First-principles data

Calculations on Sb₂O₃ (antimony trioxide) (Cmc2₁) with r2SCAN+rVV10 yield a density of 5.63 g/cm³, an energy above competing phases of 20 meV/atom and a cohesive energy of 4.26 eV/atom. In the lab, Sb2O3 (phase not stated) shows a density of 5.5 g/cm³ (specific gravity, commercial pigment or extender grade) and a cohesive energy of 4.0547 eV per atom (0 K).
With r2SCAN, we obtain for Zn₄Y₃CsTe₂ (P6₃/mmc) a volume of 27.7 Å³ per atom.
Calculations on Sr2UO5 (P21/c) (temperature: 300) with r2SCAN yield a lattice thermal conductivity in its best direction at 300 K by the Boltzmann equation in r2SCAN of 2.07 W/(m K), a mean lattice thermal conductivity with one isotope of each element at 300 K by the Boltzmann equation in r2SCAN of 1.86 W/(m K), a share of the heat-carrying phonons' scattering that is by four-phonon collisions at 300 K by the Boltzmann equation in r2SCAN of 16 % and a free path beyond which half of the heat is carried at 300 K by the Boltzmann equation in r2SCAN of 21.4 nm.
With r2SCAN+rVV10, we obtain for Rb₂GeBr₂Cl₂ (I4/mmm) a lowest optical vibration at Γ of -17 cm⁻¹ and a highest vibration at Γ, with the longitudinal shift of 220 cm⁻¹.
Calculations on Sn₂Na₂O₃ (P1) with r2SCAN, of the electrons alone, at long wavelengths yield a refractive index of 2.199 and a birefringence of 0.305.
With r2SCAN+rVV10, we obtain for Cr₂CsNS₂ (Pmm2) a density of 4.60 g/cm³, an energy above competing phases of 89 meV/atom and a cohesive energy of 4.24 eV/atom.
Calculations on IO₂F (iodyl fluoride) (C2) with r2SCAN yield a net magnetic moment of 0.00 μB per atom.
Calculations on SbSBr (antimony sulfobromide) (Pnma) with HSE06 yield a theoretical least direct gap of 2.57 eV. In experiments on it, the band gap is 2.22 eV.
Calculations on Au₂ZnO₄ (C2/c) with r2SCAN yield a net magnetic moment of 0.00 μB per atom.
Calculations on ZnK₄P₂ (R-3m) with r2SCAN+rVV10 yield a share of the heat-carrying phonons' scattering that is by four-phonon collisions at 300 K by the Boltzmann equation in r2SCAN of 9 % and a lattice thermal conductivity in its best direction at 300 K by the Boltzmann equation in r2SCAN of 1.69 W/(m K).
Calculations on YTl₂SbS₄ (P2/c) with r2SCAN yield a formation energy of -1.05 eV per atom.
Calculations on BiCsOSe (Cmc2₁) with HSE06 yield a formation energy of -0.99 eV per atom.